[r2SCAN+rVV10] ZrPtSSe3 (space group P3m1), +2.25% (0001) biaxial strain: computed band gap = 0.30 eV
[PBE0-1/3] hafnium tin sulfide HfSnS4 (space group P3m1), +1.5% (0001) biaxial strain: computed band gap = 3.21 eV
[optB88-vdW] tungsten(III) fluoride (WF3) (space group C2/m), +1.6% (001) biaxial strain: computed band gap = 0.58 eV
[HSE06@PBE] K4CdAs2 (space group R-3m), at 6 GPa: computed band gap = 1.68 eV
[DFT-HSE06] intermetallic W3Ru (space group Immm): computed band gap = 0.00 eV
[DFT-HSE06] Al4PAs2Sb (space group P-4m2): computed band gap = 1.67 eV
[rSCAN] intermetallic Hf2ZrCu (space group P4/mmm): computed band gap = 0.00 eV
[DFT-r2SCAN] Ca3Zn3S4Te2 (space group P3m1): computed band gap = 0.55 eV
[TM] L12 Fe3Pt, +1.2% (110) biaxial strain: computed band gap = 0.00 eV
[TPSS] RbIn2TlSe4 (space group P-6m2): computed band gap = 0.85 eV
[DFT-HSE06] cubic Hf3N4 (space group I-43d), +1.5% uniaxial strain along [110]: computed band gap = 1.92 eV; vs experiment: unstrained Hf3N4 (I-43d): band gap 2.05 eV (soft X-ray absorption and emission spectroscopy)
[r2SCAN0] lutetium yttrium oxide Lu5YO9 (space group P31m), in the unit cell of La5YO9: computed band gap = 5.53 eV
[DFT-HSE06] Sr3CaS4 (space group Cmmm): computed band gap = 3.44 eV
[DFT-r2SCAN] magnesium mercury telluride MgHg3Te4 (space group R3m) (remark: doubtful: the gap is so narrow that the bands may be crossed or inverted): computed band gap = 0.03 eV
[DFT-PBEsol] GaAlB2N4 (space group R3m), external pressure of 5 GPa: computed band gap = 2.53 eV
[DFT-HSE06] intermetallic Sc3Rh2 (space group P-3m1): computed band gap = 0.00 eV
[DFT-HSE06] MgZrIrIn (space group F-43m), +1.5% biaxial strain in the (001) plane: computed band gap = 1.06 eV
[DFT-HSE06] Cd3MgSTe3 (space group R3m): computed band gap = 1.35 eV
[DFT-PBEsol] intermetallic Hf2IrAg (space group P4/mmm): computed band gap = 0.00 eV
[DFT (LDA)] scandium aluminum nitride ScAl2N3 (space group P3m1), external pressure of 4 GPa: computed band gap = 2.83 eV
[DFT-HSE06] AuInO2 (space group R-3m): computed band gap = 1.08 eV
[PBEsol+D3(BJ)] MgCdSeTe (space group R3m): computed band gap = 1.05 eV
[DFT-r2SCAN] intermetallic Ti2Os (space group P-3m1): computed band gap = 0.00 eV
[AM05] indium scandium aluminum nitride InScAl3N5 (space group R3m), uniaxial strain ∥ [0001]: +2.4%: computed band gap = 1.37 eV